| crystal | space group | system | method | remark | result | measured |
|---|---|---|---|---|---|---|
| CS2 | Pbcn | pressure: 6 GPa | r2SCAN+D3(BJ) | - | lattice constant a 5.288 Å; lattice constant b 6.782 Å; lattice constant c 6.310 Å; density 2.235 g/cm³; mean distance to the nearest neighbour 1.545 Å; mean distance from the S site to its first shell of neighbours 1.545 Å | CS2 (Cmce) at ambient pressure: density 1.554 g/cm³ |
| CuNb2O6 | C2/m | - | HSE06 | not the ground state | lattice constant a 9.775 Å; lattice constant b 3.782 Å; lattice constant c 6.424 Å; density 5.253 g/cm³; mean distance to the nearest neighbour 1.847 Å; β of the conventional cell 113.2 ° | CuNb2O6 (phase not stated): density 5.6 g/cm³ |
| TiSiGe | Amm2 | biaxially strained by -0.75% in the (010) plane | r2SCAN | - | lattice constant a 3.587 Å; lattice constant b 3.606 Å; lattice constant c 13.89 Å; density 5.495 g/cm³; mean distance to the nearest neighbour 2.536 Å; shortest distance from Ge to its first shell of neighbours 2.448 Å | - |
| intermetallic BaNiCu2 | R-3m | - | r2SCAN | - | lattice constant a 4.180 Å; lattice constant c 16.32 Å; density 6.521 g/cm³; mean distance to the nearest neighbour 2.578 Å | - |
| ferruccite (NaBF4) | Cmcm | - | PBEsol | - | lattice constant a 6.829 Å; lattice constant b 6.170 Å; lattice constant c 6.835 Å; density 2.533 g/cm³; mean distance to the nearest neighbour 1.559 Å; shortest distance from Na to its first shell of neighbours 2.305 Å | a = 6.842, b = 6.272, c = 6.795 Å (293 K, synchrotron powder XRD, on the paper's own axes), density 2.47 g/cm³ (orthorhombic, 293 K) |
| NaCl-type GaTe | - | - | r2SCAN | - | lattice constant a 5.860 Å; density 6.512 g/cm³; mean distance to the nearest neighbour 2.930 Å; shortest distance from Te to its first shell of neighbours 2.930 Å; longest distance from Te to its first shell of neighbours 2.930 Å | GaTe (monoclinic, C2/m): density 5.44 g/cm³ |
| TaCoTe2 (tantalum cobalt telluride) | P2_1/c | pressure: 3 GPa | r2SCAN+D3(BJ) | - | lattice constant a 7.940 Å; lattice constant b 6.188 Å; lattice constant c 7.638 Å; density 9.829 g/cm³; mean distance to the nearest neighbour 2.522 Å; shortest distance from Co to its first shell of neighbours 2.466 Å | TaCoTe2 (P21/c): a = 8.152, b = 6.265, c = 7.795 Å (298 K, powder X-ray diffraction, on the paper's own axes) |
| Ca2HfBiO6 | R3 | +1% uniaxial strain along [1-100] | r2SCAN | - | lattice constant a 5.782 Å; lattice constant c 14.64 Å; density 6.670 g/cm³; mean distance to the nearest neighbour 2.143 Å; shortest distance from Ca to its first shell of neighbours 2.320 Å; longest distance from Ca to its first shell of neighbours 2.481 Å | - |
| C10H10FeN4O10 | P-1 | pressure: 3 GPa | r2SCAN+rVV10 | - | lattice constant a 4.558 Å; lattice constant b 6.121 Å; lattice constant c 11.90 Å; density 2.253 g/cm³; mean distance to the nearest neighbour 1.173 Å; shortest distance from N to its first shell of neighbours 1.031 Å | C10H10FeN4O10 (P-1): a = 4.929, b = 6.426, c = 12.281 Å (single crystal, 298 K, single-crystal X-ray diffraction, on the paper's own axes) |
| HgIn4Sb4Se | R3m | - | r2SCAN | - | lattice constant a 4.611 Å; lattice constant c 55.84 Å; density 5.940 g/cm³; mean distance to the nearest neighbour 2.769 Å; shortest distance from Se to its first shell of neighbours 2.617 Å; longest distance from Se to its first shell of neighbours 2.825 Å | - |
| zincblende Si0.5Ge0.5 | F-43m | - | HSE06 | - | lattice constant a 5.551 Å; density 3.911 g/cm³; mean distance to the nearest neighbour 2.404 Å; shortest distance from Si to its first shell of neighbours 2.404 Å; longest distance from Si to its first shell of neighbours 2.404 Å | - |
| CuSnZn2O4 | Imm2 | at 8 GPa | rev-vdW-DF2 | - | lattice constant a 5.499 Å; lattice constant b 5.504 Å; lattice constant c 6.525 Å; density 6.339 g/cm³; mean distance to the nearest neighbour 2.008 Å; shortest distance from O to its first shell of neighbours 1.968 Å | - |